First-principles data

Compound; Symmetry; Case; experiment; Theory; Remark; top zone-centre optical mode [cm⁻¹]
cubic ordered In0.75Ga0.25N; P-43m, No. 215; -; -; DFT-PBEsol; without LO-TO splitting; 596
cubic Ca3AsCl3; Pm-3m, No. 221; -; -; DFT-PBEsol; without LO-TO splitting; 243
PbBrI; P3m1; -0.8% biaxial strain in the (0001) plane; -; rev-vdW-DF2; without LO-TO splitting; 120
cubic perovskite CaCsCl3; -; -; -; DFT (LDA); without LO-TO splitting; 303
hexagonal ReSeTe; P-6m2, No. 187; -; -; optB88-vdW; without LO-TO splitting; 241
orthorhombic AuLiO; Fddd, No. 70; -; -; DFT-PBE; without LO-TO splitting; 495
Ge3N4; P31c; -; Ge3N4 (Fd-3m): highest zone-centre phonon = 854 cm⁻¹ (polycrystal, Raman); DFT-PBE; without LO-TO splitting; 851
3R-CuScO2; -; +0.75% [11-20]/[1-100] shear strain; -; DFT-PBEsol; without LO-TO splitting; 693
orthorhombic CuPd3; Cmmm, No. 65; -; -; EAM (force field); without LO-TO splitting; 232
trigonal Al2ScBP4; P3m1, No. 156; -; -; PET-MAD-S 1.6 (machine-learned potential); without LO-TO splitting; 669
orthorhombic Al2NiCo; Pmn21, No. 31; -; -; PET-OMat-S (machine-learned potential); without LO-TO splitting; 379
ε-TiH2; I4/mmm; +1.6% biaxial strain in the (001) plane; -; DFT-r2SCAN; without LO-TO splitting; 1405
monoclinic CSi3O8; C2/m, No. 12; -; -; MACE-MPA-0 (machine-learned potential); without LO-TO splitting; 1002
tetragonal NbTe4; P4/mcc, No. 124; -; -; PET-OMAD-S (machine-learned potential); without LO-TO splitting; 227
anatase TiO2; I41/amd, No. 141; uniaxial [110] strain of +2%; unstrained TiO2 (anatase, I41/amd): highest zone-centre phonon = 639 cm⁻¹ (powder, Raman); GFN1-xTB (tight binding); without LO-TO splitting; 530
rhombohedral ordered Mg0.5Zn0.5Se; R3m, No. 160; -; -; PBE+D4; "doubtful; without LO-TO splitting"; 288